First-principles data

Calculations on Ca2Au2GaSn3 [Cm] (under an applied pressure of 0.5 GPa) with r²SCAN yield a mean density of states in a window of roughly ±0.2 eV centred on EF of 0.278 states/eV per atom.
Calculations on Ca3Cu2Hg2P4 [P-3m1] with r²SCAN (remark: without LO-TO splitting) yield an ω_max(Γ) of 274 cm-1.
With GGA-PBEsol, we obtain for MgHg2Zn3Te6 [Pmm2] (at 2 GPa) a mh* (harmonic average over directions) of 0.152 m_e.
Calculations on Ag7Cu3 [C2/m] with EAM (force field) yield a V/N of 16 Å^3/atom.
With r²SCAN, we obtain for Ag4TeO5 [I4/m] a V/N of 14 Å^3/atom.
With GGA-PBEsol, we obtain for CuIr7 [Fm-3m] (biaxially strained by -3% in the (001) plane, cell otherwise fixed) a strain energy Es of 68.32 meV/atom and an average in-plane stress (σxx + σyy)/2 (tensile > 0) of -28.63 GPa.
Calculations on Pb2P2O7 [C2/m] with GGA-PBEsol (remark: without LO-TO splitting) yield an ω_max(Γ) of 1037 cm-1.
Calculations on In4Al3Sb4As3 [Imm2] with r2SCAN+SOC (remark: doubtful: it includes the strain energy of another functional's geometry) yield an E_form of -0.3 eV atom⁻¹.
With HSE06+D3(BJ), we obtain for Ta2O5 [C2/m] a compression modulus of 229 GPa.
Calculations on Mg2Cu [P-3m1] with WC yield a V/N of 18 Å^3/atom. Experimentally, Mg2Cu (Fddd) has a volume of 18.22 Å³/atom (diffraction).
With r²SCAN, we obtain for Zr5NbC5 [C2/m] a mean density of states in a window of roughly ±0.4 eV centred on EF of 0.314 states/eV per atom.
Calculations on PbSnZn2S4 [R3m] with HSE06 (remark: doubtful: it includes the strain energy of another functional's geometry) yield an E_form of -0.5 eV atom⁻¹.
With HSE06, we obtain for Sc4SbTe3 [Fmmm] a calculated band gap Eg of 0.0 eV.
With r²SCAN, we obtain for Pd2CuSn [P4/mmm] an E_form of -0.4 eV atom⁻¹.
With HISS, we obtain for Mg3BeN2O [P4/mmm] (remark: without LO-TO splitting) an ω_max(Γ) of 1356 cm-1.
With r²SCAN, we obtain for MgMoIr2 [P4/mmm] a mean density of states in a window of roughly ±0.2 eV centred on EF of 0.542 states/eV per atom and a mean magnitude of the group velocity on the Fermi surface of 6.174 10⁵ m/s.
Calculations on Pd7Li3 [C2/m] with OFR2 yield a mean density of states in a window of roughly ±0.2 eV centred on EF of 0.768 states/eV per atom.
With r²SCAN, we obtain for Cs3ScF6 [Fm-3m] (lattice parameters set to Rb3ScF6 values) a strong-absorption onset (α = 10 μm⁻¹) of 8.466 eV, a spectral reflectance at 589 nm of 5.020 %, an optical constant n at 589 nm of 1.577, an imaginary part of the refractive index at 589 nm of 0.000, an optical constant n at 193 nm of 1.739 and an imaginary part of the refractive index at 193 nm of 0.000.
Calculations on VCu7 [Fm-3m] with GGA-PBEsol (remark: without LO-TO splitting) yield an ω_max(Γ) of 285 cm-1.
Calculations on Sc2FeCo3 [R-3m] ((0001) plane strained biaxially by +1.6%) with HSE06 yield a mean density of states in a window of roughly ±0.2 eV centred on EF of 0.342 states/eV per atom, a spin polarization P close to the Fermi level of -30.08 % and a highest spin moment of any atom of 2.875 μB.
Calculations on Rb2NaCoH6 [P-3m1] (strained +1.2% in shear between [0001] and [1-100]) with HSE06 yield a calculated band gap Eg of 4.2 eV.
With RS-DDH, we obtain for Mg4WTe3O16 [C2] (biaxially strained by -3% in the (001) plane, cell otherwise fixed) a calculated band gap Eg of 5.3 eV.
With rev-vdW-DF2, we obtain for SeO2 [P212121] (strained +3.6% in shear between [100] and [001]) a strain energy Es of 1.034 meV/atom and a shear stress of 0.621 GPa.
Calculations on SrAu4Sb2 [R-3m] with r²SCAN yield a cell length a of 4.715 Å, a lattice parameter c of 25.81 Å, a density ρ of 11.22 g/cm^3 and a mean nearest-neighbour distance of 2.826 Å.